Computed values

crystal	space group	system	method	remark	result	expt.
CsGdSe3Zn	Cmcm, No. 63	-	r2SCAN+rVV10	-	formation energy -1.64 eV atom⁻¹	-
Mn2O6Ti	P1, No. 1	-	r2SCAN+rVV10	-	formation energy -2.47 eV atom⁻¹	-
K2NiF4-type F4FeK2	-	-	r2SCAN+U fit to orders	-	magnon bandwidth W from a fit to the energies of magnetic configurations 14 meV; Curie–Weiss temperature Θ_CW from exchange parameters fitted to magnetic orderings -112 K; spin-wave velocity (total-energy mapping) 6.3 km s⁻¹; MFA antiferromagnetic transition temperature T_N by energy-mapping analysis 109 K	-
MnMoO4	F-43m, No. 216	-	HSE06	-	theoretical bandgap energy 4.15 eV	-
MnO3Te	Pnma, No. 62	transition: Néel	r2SCAN+U fit to orders, Monte Carlo	-	antiferromagnetic ordering temperature T_N by total-energy mapping 47 K	Néel temperature = 61 K (orthorhombic high-pressure form, MnSeO3 type)
Ca2Rb5Se12Y5	Pm, No. 6	-	r2SCAN+rVV10	-	theoretical bandgap energy 1.10 eV	-
NaORb	P4/nmm, No. 129	-	HSE06	-	theoretical bandgap energy 3.81 eV	-
Co2Cs8I3Se6	Cm, No. 8	-	r2SCAN+rVV10	-	formation energy -1.18 eV atom⁻¹	-
AgCsF6	R-3, No. 148	-	HSE06	-	theoretical bandgap energy 3.77 eV	-
CaF6Mg2	P-31m, No. 162	-	HSE06	-	theoretical bandgap energy 9.61 eV	-
Ga2MgS4	I-4, No. 82	-	r2SCAN	-	density 3.12 g/cm³; energy relative to the most stable decomposition products 6 meV/atom; E_coh 3.82 eV atom⁻¹	-
Mn2CoNiGe2	P-6m2	-	r2SCAN	-	volume per atom 12.8 Å3/atom	-
KPb2S3Tl	C2/m, No. 12	-	r2SCAN+rVV10	-	volume per atom 28.8 Å3/atom	-
AsCoRh	Pnma, No. 62	-	PBE	-	magnetic moment 0.14 Bohr magnetons per atom	-
TlSe-type InSe2Tl	-	-	r2SCAN	-	formation energy -0.68 eV atom⁻¹	-
Na2PtS3	C2/m	-	HSE06	-	formation energy -0.82 eV atom⁻¹	-
O3Sm2	R-3c, No. 167	-	HSE06	4f levels left out	theoretical bandgap energy 5.46 eV	O3Sm2 (phase not stated): band gap = 4.9 eV
Hf2Ir3Y	P4/mmm, No. 123	-	r2SCAN	-	density 15.42 g/cm³; energy relative to the most stable decomposition products 16 meV/atom; E_coh 7.34 eV atom⁻¹; total density of states (TDOS) at E_F 0.68 per eV per atom	-
MnS	P4/nmm, No. 129	-	r2SCAN	-	density 3.44 g/cm³; E_coh 4.12 eV atom⁻¹	MnS (Fm-3m): cohesive energy = 773.7 kJ/mol (298 K); MnS (α, cubic, Fm-3m): density = 4 g/cm³ (298 K)
Ce2IrOs3	P63/mmc, No. 194	-	PBE	-	shear modulus 31.9 GPa; Young's modulus (Y) 91 GPa	-
Cs4Fe5O10	C2, No. 5	-	r2SCAN+U	-	largest atomic magnetic moment 3.66 μ_B; magnetic polarization J 0.00 T; energetic preference for ferromagnetism over the lowest-lying alternative ordering -208 meV per magnetic atom	-
LaMgCu	P-62m	-	PBE	-	shear modulus 15 GPa; Young's modulus (Y) 42 GPa	-
BrOU	P4/nmm, No. 129	-	r2SCAN+rVV10	-	theoretical bandgap energy 0.80 eV	-
GaSnSr	P63/mmc, No. 194	-	r2SCAN+rVV10	-	volume per atom 27.9 Å3/atom	volume = 27.91 Å³/atom (diffraction)